We ran PET-OMat-S (machine-learned potential) on Rh7Al (Fm-3m) and found that its mean atomic volume is 14 A^3/atom.
We ran HSE06 on RbLiCuAs (P2₁/m) and found that its mean atomic volume is 26 A^3/atom.
When Ti₄Si₃O (Cmmm) is calculated with PBEsol+U, the mean atomic volume is 15 A^3/atom.
When C20H28Br2O4 (P21/c) is calculated with optB88-vdW, the mean atomic volume is 10 A^3/atom. Experiment gives it a volume of 9.72 Å³/atom (100 K, diffraction).
When CaRuPb₂O₆ (R3̄) (+4.5% uniaxial strain along [1-100]) is calculated with PBEsol, the mean atomic volume is 14 A^3/atom.
We ran PET-MAD-S 1.6+D3(BJ) (machine-learned potential) on LiIn₃P₂Te₂ (P4̄m2) and found that its mean atomic volume is 28 A^3/atom.
When HfMo2SnS8 (P2/m) (at 4 GPa) is calculated with r²SCAN+rVV10, the mean atomic volume is 19 A^3/atom.
We ran PBEsol+D3 on NaInO₂ (R3̄m) (-1.6% uniaxial strain along [1-100]) and found that its mean atomic volume is 12 A^3/atom.
When Ti3Al (P63/mmc) (+2.4% biaxial strain in the (10-10) plane) is calculated with HSE06, the mean atomic volume is 17 A^3/atom. In experiments on unstrained Ti3Al (P63/mmc), the volume is 16.72 Å³/atom (300 K, diffraction).
We ran r2SCAN on SrWF₆ (P312) and found that its mean atomic volume is 17 A^3/atom.
When FePdNi (Amm2) is calculated with PBEsol, the mean atomic volume is 12 A^3/atom.
When Ag9Cu (P4/m) (-1.5% biaxial strain in the (100) plane) is calculated with PET-OMAD-S (machine-learned potential), the mean atomic volume is 16 A^3/atom.
We ran r2SCAN on BaSrNi2Zn2Ge4 (C222) and found that its mean atomic volume is 19 A^3/atom.
When Y₂Zr₂Rh₃ (R3̄m) (-1% biaxial strain in the (0001) plane) is calculated with r2SCAN, the mean atomic volume is 21 A^3/atom.
When Ba₃SrFe₂Se₉ (P3m1) (at 3 GPa) is calculated with HSE06 (remark: not the ground state), the mean atomic volume is 28 A^3/atom.
When Pd₂CuSn (Pmma) is calculated with r2SCAN, the mean atomic volume is 15 A^3/atom.